Simulation summary

At the r2SCAN meta-GGA level, Ba5Sr2 [R-3m] shows a magnetic moment per atom of 0.00 Bohr magnetons per atom. According to r²SCAN+rVV10, Cu3CdCl8 [C2/m] has a magnetic moment per atom of 0.00 Bohr magnetons per atom. At the r2SCAN meta-GGA level, PuZnAsO [R-3m] shows a magnetic moment per atom of 1.25 Bohr magnetons per atom. At the r²SCAN+U level, ZnCo2F6 [P-31m] shows a magnetic moment per atom of 0.00 Bohr magnetons per atom. At the r²SCAN+rVV10 level, CsEu2Cl6 [P-31m] shows a magnetic moment per atom of 1.44 Bohr magnetons per atom. At the r²SCAN+U level, Mg2Mn3O7 [P-1] shows a magnetic moment per atom of 0.00 Bohr magnetons per atom. At the r2SCAN meta-GGA level, Na3NiMn3S8 [R-3m] shows a magnetic moment per atom of 0.18 Bohr magnetons per atom. According to r²SCAN+U+rVV10, TlFe2AuBr8 [P-1] has a magnetic moment per atom of 0.00 Bohr magnetons per atom. As measured, Co0.25Pt0.75 (Pm-3m) has a saturation moment per atom of 0.7 μB. At the r2SCAN meta-GGA level, CoPt3 [R-3m] shows a magnetic moment per atom of 0.75 Bohr magnetons per atom. According to r²SCAN+rVV10, GdBr3·6H2O [P2/c] has a magnetic moment per atom of 0.32 Bohr magnetons per atom. According to r2SCAN meta-GGA, BaCaAl [I4mm] has a magnetic moment per atom of 0.00 Bohr magnetons per atom. At the r2SCAN meta-GGA level, NaMn5Se8 [Cm] shows a magnetic moment per atom of 1.43 Bohr magnetons per atom.